When Sr2MgSb2 (space group Cmc21) is calculated with GGA-PBEsol (remark: without LO-TO splitting), the ω_max(Γ) is 253 cm-1.
When Pd3Al (space group I4/mcm) is calculated with GGA-PBEsol (remark: without LO-TO splitting), the ω_max(Γ) is 318 cm-1.
When In₂Ga₂BAs₅ (space group Cm, no. 8) is calculated with MACE-MPA-0 (machine-learned potential) (remark: without LO-TO splitting), the ω_max(Γ) is 428 cm-1.
We ran GGA-PBEsol on ScTiIr (space group P6̄2m, no. 189) (remark: without LO-TO splitting) and found that its ω_max(Γ) is 312 cm-1.
We ran GGA-PBEsol on CoIn₈ (space group P6̄2m, no. 189) (remark: without LO-TO splitting) and found that its ω_max(Γ) is 184 cm-1.
We ran PET-OMat-S (machine-learned potential) on TaRhCoZn (space group F4̄3m, no. 216) (remark: without LO-TO splitting) and found that its ω_max(Γ) is 202 cm-1.
When Al₅P₂Sb₃ (space group I4̄m2, no. 119) is calculated with GGA-PBEsol (remark: without LO-TO splitting), the ω_max(Γ) is 400 cm-1.
When BaBF5 (space group Pmn21) is calculated with GGA-PBEsol (remark: without LO-TO splitting), the ω_max(Γ) is 1151 cm-1.
We ran GGA-PBEsol on MgTi₅N₆ (space group C2/m, no. 12) (remark: without LO-TO splitting) and found that its ω_max(Γ) is 642 cm-1.
We ran PET-OMAD-S (machine-learned potential) on Ag₂Cu₃ (space group P4/nmm, no. 129) (remark: without LO-TO splitting) and found that its ω_max(Γ) is 239 cm-1.
When Y₅SbBi₄ (space group Immm, no. 71) is calculated with SevenNet-l3i5 (machine-learned potential) (remark: without LO-TO splitting), the ω_max(Γ) is 149 cm-1.
We ran GGA-PBEsol on TiTaWRu (space group P4mm) (remark: without LO-TO splitting) and found that its ω_max(Γ) is 311 cm-1.
We ran GGA-PBEsol on HfZr2NbN4 (space group R3m) (remark: without LO-TO splitting) and found that its ω_max(Γ) is 542 cm-1.
When La₃Pt₂NiSn₃ (space group P6̄2m, no. 189) is calculated with GGA-PBEsol (remark: without LO-TO splitting), the ω_max(Γ) is 187 cm-1.
We ran PET-OMat-S (machine-learned potential) on MgTaGe (space group P4/nmm, no. 129) (remark: without LO-TO splitting) and found that its ω_max(Γ) is 265 cm-1.
When rhombohedral lanthanum cobalt manganese oxide is calculated with SevenNet-0 (machine-learned potential) (remark: without LO-TO splitting), the ω_max(Γ) is 489 cm-1. Experimentally, La2CoMnO6 (P21/c) has a highest zone-centre phonon of 646 cm⁻¹ (polycrystal, 300 K, Raman).